compound	space group	expt.	functional	remark	cell volume per atom [A^3/atom]
orthorhombic OsSb₂	#58	volume 21.24 Å³/atom (298 K, diffraction)	r²SCAN+rVV10	-	21.4
Heusler Ni₂NbGa	-	-	r²SCANh	-	12.9
triclinic K₂Mn(SO₄)₂·2H₂O	#2	volume 11.94 Å³/atom (diffraction)	revPBE	it relaxed far from the starting structure	14.3
NaH3Se2O6	P21/c	-	vdW-DF3-opt2	-	11.6
tetragonal KAg₂PS₄	#121	volume 22.56 Å³/atom (diffraction)	PBE0	-	23.1
triclinic AgBiP₂S₆	#2	volume 21.67 Å³/atom (293 K, diffraction)	PBE+D3	-	21.3
cubic LaIn₃	#221	-	PBEsol	-	26.0
half-Heusler TiNiSn	-	volume 17.44 Å³/atom (diffraction)	BEEF-vdW	-	17.8
diopside (CaMgSi₂O₆)	#15	volume 10.98 Å³/atom (diffraction)	vdW-DF3-opt2	-	11.0
half-Heusler HoNiSb	-	volume 20.46 Å³/atom (diffraction)	revPBE	-	21.6
Sm2Mn3Sb4S12	C2/m	volume 22.05 Å³/atom (293 K, diffraction)	HSE06	-	22.2
La3Si2	P4/mbm	-	vdW-DF3-opt2	-	27.2
NaCl-type GdAs	-	volume 25.08 Å³/atom (diffraction)	revPBE	-	26.1
kagome metal CsTi₃Bi₅	-	-	HSEsol	-	30.0
rhombohedral Na₃Li(SO₄)₂·6H₂O	#161	-	revPBE	-	10.8
cerussite (PbCO3)	Pnma	volume 13.54 Å³/atom (diffraction)	RPBE	-	15.3
C14 Laves phase TiCr₂	-	volume 14.05 Å³/atom (diffraction)	HSEsol	-	13.0
orthorhombic CdSb	#61	volume 28.46 Å³/atom (diffraction)	HSE06	-	29.4
pyrite-type NiS₂	-	volume 15.33 Å³/atom (diffraction)	vdW-DF2	-	17.2
CrCl3	C2/m	CrCl3 (P3212): volume 22.60 Å³/atom (diffraction)	optB86b-vdW	-	22.1
hexagonal Er	#194	volume 30.64 Å³/atom (diffraction)	vdW-DF-cx	-	29.3
cubic HgCr₂Se₄	#227	-	OFR2	-	22.0
tetragonal BaMn₂P₂	#139	volume 21.29 Å³/atom (diffraction)	PBE+D3	-	17.9
cochromite (CoCr₂O₄)	-	volume 10.34 Å³/atom (diffraction)	HSE06+D3	D3 may have made this false	10.1